{"formula": "beta-Y2Si2O7", "xc": "MACE-MPA-0 (machine-learned potential)", "average volume per atom [Å³ per atom]": 13, "experiment": "volume = 12.91 Å³/atom (100 K, diffraction)"}
{"formula": "ordered CuIn0.5Al0.5O2", "sg": "C2/m", "case": "neutral H at an interstitial site (H_{i}), 32-atom supercell, -0.5% in-plane biaxial strain, (001)-oriented in the ordered crystal's frame", "xc": "DFT (PBEsol)", "net spin magnetic moment per cell [μ_B]": 0.986, "maximum local spin moment [μ_B]": 0.181}
{"formula": "GeCrTe3", "case": "vanadium-for-Cr substitution in a sheet, 16.7% V substitution", "xc": "HSE06 hybrid DFT", "IP [eV]": 5.3}
{"formula": "lonsdaleite (C)", "sg": "P63/mmc", "case": "(0001) surface, 6.2 Å film, hydrogen-capped", "xc": "DFT (PBEsol)", "film thickness t between the outermost non-hydrogen atom centers [Å]": 4.643, "smallest separation between two non-hydrogen atoms [Å]": 1.526}
{"formula": "Ga2Ca", "sg": "P63/mmc", "case": "(10-10) face, slab thickness = 11.7 Å", "xc": "DFT-LDA", "remark": "doubtful: the cells may differ in a second way, such as a distortion that only some of them made, so their differences needn't come from the stated change", "vacuum work function [eV]": 4.3}
{"formula": "Al2InAsSb2", "sg": "P3m1", "case": "(11-20) face, slab thickness = 6.6 Å", "xc": "DFT (PBE)", "calculated minimum vertical band gap [eV]": 0.353}
{"formula": "In3P2Sb", "sg": "I-4m2", "case": "(100) surface, 4.4 Å film", "xc": "DFT (PBE)", "γ_surf [J m-2]": 0.4}
{"formula": "Sn4GaBa", "sg": "P3m1", "xc": "DFT (PBEsol)", "heat of formation [eV/atom]": -0.3}
{"formula": "ordered Sc0.4Ga0.4Al0.2N", "sg": "R-3m", "case": "neutral Ga antisite on the Al site (GaAl), 40-atom supercell, referenced to the pure elements", "xc": "rSCAN", "remark": "doubtful: it includes the strain energy of another functional's geometry", "E_form [eV]": 2.5}
{"formula": "Sc2O3", "sg": "R-3c", "case": "(0001) surface, 4.8 Å film", "xc": "DFT (PBE)", "calculated minimum vertical band gap [eV]": 2.857, "experiment": "bulk Sc2O3 (cubic, Ia-3): band gap = 6.0 eV"}
{"formula": "Ni3Fe2Mn", "sg": "Pmmm", "case": "(110) face, slab thickness = 6.1 Å", "xc": "DFT (PBEsol)", "magnetic moment [μ_B/atom]": 1.8}
{"formula": "CaAlGa3O7", "sg": "P1", "xc": "DFT (PBE)", "average volume per atom [Å³ per atom]": 14}
{"formula": "NaAsF6", "sg": "Fm-3m", "case": "(001) surface, 4.0 Å film", "xc": "HSE06 hybrid DFT", "calculated band gap [eV]": 7.8}
{"formula": "B2 W0.5Mo0.5", "case": "(110) face, slab thickness = 13.3 Å", "xc": "DFT (PBEsol)", "density of states N(E) averaged over approximately EF ± 0.2 eV [states/eV per atom]": 0.655}
{"formula": "AuCu3Sn4", "sg": "P-3m1", "xc": "DFT (PBE)", "average volume per atom [Å³ per atom]": 20}
{"formula": "ordered Sc0.6Al0.4N", "sg": "C2/m", "case": "(100) face, slab thickness = 17.7 Å", "xc": "DFT (PBE)", "electron affinity (EA) [eV]": 4.6}